At the PET-OMat-S (machine-learned potential) level, chalcopyrite beryllium silicon nitride (space group I-42d, #122) (at 7.5 GPa) shows a mean lattice thermal conductivity at 300 K of 193.8 W/(m K), a lattice thermal conductivity across the c axis at 300 K of 185.9 W/(m K), a lattice thermal conductivity along the c axis at 300 K of 209.7 W/(m K) and a mean lattice thermal conductivity at 300 K with a single isotope of each element of 203.5 W/(m K).
At the r2SCAN level, rhombohedral Al2PSb (space group R3m, #160) (at 4 GPa) (remark: doubtful: two programs disagree under PBEsol) shows a mean lattice thermal conductivity at 300 K of 41.87 W/(m K), a lattice thermal conductivity along the c axis at 300 K of 33.58 W/(m K) and a mean lattice thermal conductivity at 300 K with a single isotope of each element of 42.85 W/(m K).
At the PET-OMat-S (machine-learned potential) level, hexagonal sodium iodate (space group P63, #173) shows a mean lattice thermal conductivity at 300 K of 1.160 W/(m K), a lattice thermal conductivity across the c axis at 300 K of 1.219 W/(m K), a lattice thermal conductivity along the c axis at 300 K of 1.042 W/(m K) and a mean lattice thermal conductivity at 300 K with a single isotope of each element of 1.160 W/(m K).
In experiments on unstrained NbFeSb (F-43m), the thermal conductivity is 17.3 W/(m K) (polycrystal, 99% dense, 295 K, less the electrons' part, laser flash) and the thermal conductivity is 17 W/(m K) (polycrystal, 295 K). According to PET-MAD-S 1.6 (machine-learned potential), half-Heusler niobium iron antimonide (-3% biaxial strain in the (001) plane) has a mean lattice thermal conductivity at 300 K of 31.42 W/(m K), a lattice thermal conductivity across the c axis at 300 K of 32.29 W/(m K), a lattice thermal conductivity along the c axis at 300 K of 29.66 W/(m K) and a mean lattice thermal conductivity at 300 K with a single isotope of each element of 31.75 W/(m K).
In experiments on AlSb (F-43m) at ambient pressure, the thermal conductivity is 57 W/(m K) (300 K, handbook value). According to PET-OMAD-S (machine-learned potential), B3 aluminum antimonide (at 1 GPa) has a mean lattice thermal conductivity at 300 K of 43.66 W/(m K) and a mean lattice thermal conductivity at 300 K with a single isotope of each element of 44.54 W/(m K).
At the PET-OMat-S+D3(BJ) (machine-learned potential) level, Mg3ZnO4 (space group Pm-3m) (at 10 GPa) shows a mean lattice thermal conductivity at 300 K of 34.46 W/(m K) and a mean lattice thermal conductivity at 300 K with a single isotope of each element of 36.76 W/(m K).
In the lab, SnO2 (P42/mnm) shows a thermal conductivity of 30.3 W/(m K) (ceramic, 311 K, 98% SnO2, bulk density 6.62 g/cm3), a thermal conductivity of 55 W/(m K) (rutile, in the basal plane) and a thermal conductivity of 98 W/(m K) (along c, 300 K). According to PET-MAD-S 1.6 (machine-learned potential), rutile tin dioxide has a mean lattice thermal conductivity at 300 K of 42.94 W/(m K), a lattice thermal conductivity across the c axis at 300 K of 36.15 W/(m K), a lattice thermal conductivity along the c axis at 300 K of 56.50 W/(m K) and a mean lattice thermal conductivity at 300 K with a single isotope of each element of 45.47 W/(m K).
According to PET-OMat-S+D3(BJ) (machine-learned potential), orthorhombic barium platinate (space group Cmcm, #63) has a mean lattice thermal conductivity at 300 K of 19.53 W/(m K) and a mean lattice thermal conductivity at 300 K with a single isotope of each element of 19.79 W/(m K).
Experimentally, unstrained SiO2 (low quartz, P3121) has a thermal conductivity of 6.5 W/(m K) (single crystal, in the basal plane, 298 K). Experimentally, unstrained SiO2 (quartz, P3121) has a thermal conductivity of 7.6 W/(m K) (293 K) and a thermal conductivity of 12.1 W/(m K) (single crystal, along c, 298 K). At the PET-OMAD-S (machine-learned potential) level, α-quartz SiO2 (space group P3221) (+2% biaxial strain in the (0001) plane) shows a mean lattice thermal conductivity at 300 K of 3.972 W/(m K), a lattice thermal conductivity across the c axis at 300 K of 3.371 W/(m K), a lattice thermal conductivity along the c axis at 300 K of 5.175 W/(m K) and a mean lattice thermal conductivity at 300 K with a single isotope of each element of 3.980 W/(m K).
At the PET-OMat-S+D3(BJ) (machine-learned potential) level, rhombohedral MgZn2S3 (magnesium zinc sulfide) (space group R3m, #160) shows a mean lattice thermal conductivity at 300 K of 15.63 W/(m K), a lattice thermal conductivity across the c axis at 300 K of 17.11 W/(m K), a lattice thermal conductivity along the c axis at 300 K of 12.67 W/(m K) and a mean lattice thermal conductivity at 300 K with a single isotope of each element of 16.31 W/(m K).
In the lab, TiS2 (CdI2 type, P-3m1) shows a thermal conductivity of 4.21 W/(m K) (single crystal, along c, 300 K, lattice part, near-stoichiometric). In the lab, TiS2 (P-3m1) shows a thermal conductivity of 4.3 W/(m K) (single crystal, 300 K, total, Ti self-intercalated crystal) and a thermal conductivity of 6.35 W/(m K) (single crystal, in the basal plane, 300 K, less the electrons' part). According to PET-OMat-S (machine-learned potential), TiS2 (space group I4/m) has a mean lattice thermal conductivity at 300 K of 2.985 W/(m K), a lattice thermal conductivity across the c axis at 300 K of 1.873 W/(m K), a lattice thermal conductivity along the c axis at 300 K of 5.210 W/(m K) and a mean lattice thermal conductivity at 300 K with a single isotope of each element of 2.992 W/(m K).
According to PET-OMat-S+D3(BJ) (machine-learned potential), tetragonal Al5AsSb4 (space group I-4, #82) (at 1 GPa) has a mean lattice thermal conductivity at 300 K of 28.20 W/(m K), a lattice thermal conductivity across the c axis at 300 K of 28.68 W/(m K), a lattice thermal conductivity along the c axis at 300 K of 27.23 W/(m K) and a mean lattice thermal conductivity at 300 K with a single isotope of each element of 28.62 W/(m K).
At the PET-OMat-S (machine-learned potential) level, Ga3AlSb4 (space group P-4m2) shows a mean lattice thermal conductivity at 300 K of 25.04 W/(m K), a lattice thermal conductivity across the c axis at 300 K of 26.82 W/(m K), a lattice thermal conductivity along the c axis at 300 K of 21.48 W/(m K) and a mean lattice thermal conductivity at 300 K with a single isotope of each element of 25.46 W/(m K).
Experimentally, Si (Fd-3m) has a thermal conductivity of 150 W/(m K) (bulk). According to PET-OMAD-S (machine-learned potential), orthorhombic silicon (space group Pbam, #55) has a mean lattice thermal conductivity at 300 K of 42.31 W/(m K) and a mean lattice thermal conductivity at 300 K with a single isotope of each element of 43.43 W/(m K).
According to PBEsol, spinel magnesium orthogermanate has a mean lattice thermal conductivity at 300 K of 32.51 W/(m K) and a mean lattice thermal conductivity at 300 K with a single isotope of each element of 33.89 W/(m K).
According to r2SCAN, trigonal KLiCdO2 (potassium lithium cadmium oxide) (space group P3m1, #156) has a mean lattice thermal conductivity at 300 K of 3.468 W/(m K), a lattice thermal conductivity across the c axis at 300 K of 3.765 W/(m K), a lattice thermal conductivity along the c axis at 300 K of 2.874 W/(m K) and a mean lattice thermal conductivity at 300 K with a single isotope of each element of 3.497 W/(m K).
At the PBEsol level, CdHg2S3 (space group Imm2) (remark: doubtful: two programs disagree under PBEsol) shows a mean lattice thermal conductivity at 300 K of 1.544 W/(m K) and a mean lattice thermal conductivity at 300 K with a single isotope of each element of 1.554 W/(m K).
When GaAs (F-43m) is measured, the thermal conductivity is 46 W/(m K) (typical value). According to PET-MAD-S 1.6 (machine-learned potential), SC16 gallium arsenide has a mean lattice thermal conductivity at 300 K of 12.44 W/(m K) and a mean lattice thermal conductivity at 300 K with a single isotope of each element of 12.53 W/(m K).
According to PET-OMAD-S (machine-learned potential), cubic Cd4Te3S (space group P-43m, #215) has a mean lattice thermal conductivity at 300 K of 3.266 W/(m K) and a mean lattice thermal conductivity at 300 K with a single isotope of each element of 3.299 W/(m K).
At the PET-OMat-S (machine-learned potential) level, trigonal Sc2InN3 (scandium indium nitride) (space group P-3m1, #164) (+0.5% uniaxial strain along [0001]) shows a mean lattice thermal conductivity at 300 K of 9.584 W/(m K), a lattice thermal conductivity across the c axis at 300 K of 10.83 W/(m K), a lattice thermal conductivity along the c axis at 300 K of 7.085 W/(m K) and a mean lattice thermal conductivity at 300 K with a single isotope of each element of 9.591 W/(m K).
When CdS (P63mc) is measured, the thermal conductivity is 0.2 W/(cm K) (300 K), the thermal conductivity is 14 W/(m K) (greenockite, in the basal plane) and the thermal conductivity is 20 W/(m K) (along c, 300 K). According to r2SCAN, wurtzite CdS (space group P63mc) has a mean lattice thermal conductivity at 300 K of 14.50 W/(m K), a lattice thermal conductivity across the c axis at 300 K of 14.08 W/(m K), a lattice thermal conductivity along the c axis at 300 K of 15.33 W/(m K) and a mean lattice thermal conductivity at 300 K with a single isotope of each element of 15.25 W/(m K).
At the PET-OMAD-S (machine-learned potential) level, rhombohedral cadmium oxide (space group R3m, #160) shows a mean lattice thermal conductivity at 300 K of 8.817 W/(m K), a lattice thermal conductivity across the c axis at 300 K of 9.141 W/(m K), a lattice thermal conductivity along the c axis at 300 K of 8.168 W/(m K) and a mean lattice thermal conductivity at 300 K with a single isotope of each element of 9.083 W/(m K).
Measurements on Ga0.5In0.5Sb (alloy, F-43m) find a thermal conductivity of 0.053 W/(cm K) (polycrystal, 300 K). According to PET-OMAD-S+D3(BJ) (machine-learned potential), InGaSb2 (space group P-4m2) (3 + 3 superlattice) has a mean lattice thermal conductivity at 300 K of 6.080 W/(m K), a lattice thermal conductivity across the c axis at 300 K of 6.738 W/(m K), a lattice thermal conductivity along the c axis at 300 K of 4.764 W/(m K) and a mean lattice thermal conductivity at 300 K with a single isotope of each element of 6.120 W/(m K).
In the lab, InSb (zincblende, F-43m) at ambient pressure shows a thermal conductivity of 18 W/(m K) (298 K). According to PBEsol, zinc-blende indium antimonide (at 1 GPa) has a mean lattice thermal conductivity at 300 K of 13.98 W/(m K) and a mean lattice thermal conductivity at 300 K with a single isotope of each element of 14.07 W/(m K).
At the PBEsol level, Hf2SnSiO8 (space group Cmm2) (remark: doubtful: two programs disagree under PBEsol) shows a mean lattice thermal conductivity at 300 K of 7.998 W/(m K) and a mean lattice thermal conductivity at 300 K with a single isotope of each element of 8.039 W/(m K).
In experiments on SrF2 (Fm-3m), the thermal conductivity is 0.1 W/(cm K). At the PBEsol level, cubic strontium fluoride shows a mean lattice thermal conductivity at 300 K of 8.031 W/(m K) and a mean lattice thermal conductivity at 300 K with a single isotope of each element of 8.042 W/(m K).
At the r2SCAN level, NaInSe2 (space group P-3m1) shows a mean lattice thermal conductivity at 300 K of 2.028 W/(m K), a lattice thermal conductivity across the c axis at 300 K of 2.402 W/(m K), a lattice thermal conductivity along the c axis at 300 K of 1.280 W/(m K) and a mean lattice thermal conductivity at 300 K with a single isotope of each element of 2.039 W/(m K).
In the lab, AlAs (F-43m) shows a thermal conductivity of 91 W/(m K) (zincblende, 298 K). At the PBEsol level, zinc-blende aluminum arsenide (space group F-43m, #216) shows a mean lattice thermal conductivity at 300 K of 74.86 W/(m K) and a mean lattice thermal conductivity at 300 K with a single isotope of each element of 74.86 W/(m K).
According to r2SCAN, tetragonal NaBeAs (sodium beryllium arsenide) (space group P4/nmm, #129) (remark: doubtful: two programs disagree under PBEsol) has a mean lattice thermal conductivity at 300 K of 8.692 W/(m K), a lattice thermal conductivity across the c axis at 300 K of 11.25 W/(m K), a lattice thermal conductivity along the c axis at 300 K of 3.571 W/(m K) and a mean lattice thermal conductivity at 300 K with a single isotope of each element of 8.692 W/(m K).
At the PET-OMAD-S (machine-learned potential) level, trigonal In2AlN3 (indium aluminum nitride) (space group P3m1, #156) (at 15 GPa) shows a mean lattice thermal conductivity at 300 K of 51.60 W/(m K), a lattice thermal conductivity across the c axis at 300 K of 62.08 W/(m K), a lattice thermal conductivity along the c axis at 300 K of 30.64 W/(m K) and a mean lattice thermal conductivity at 300 K with a single isotope of each element of 51.85 W/(m K).
According to r2SCAN, Ruddlesden-Popper barium orthostannate has a mean lattice thermal conductivity at 300 K of 5.997 W/(m K), a lattice thermal conductivity across the c axis at 300 K of 6.608 W/(m K), a lattice thermal conductivity along the c axis at 300 K of 4.777 W/(m K) and a mean lattice thermal conductivity at 300 K with a single isotope of each element of 6.029 W/(m K).
In experiments on SnS2 (P-3m1), the thermal conductivity is 3.45 W/(m K) (nanostructure, 16 nm, in the basal plane, 295 K, microfabricated thermoelectric measurement platform). According to PET-MAD-S 1.6+D3(BJ) (machine-learned potential), 4H-tin disulfide (+1% biaxial strain in the (0001) plane) has a mean lattice thermal conductivity at 300 K of 8.277 W/(m K), a lattice thermal conductivity across the c axis at 300 K of 11.76 W/(m K), a lattice thermal conductivity along the c axis at 300 K of 1.320 W/(m K) and a mean lattice thermal conductivity at 300 K with a single isotope of each element of 8.447 W/(m K).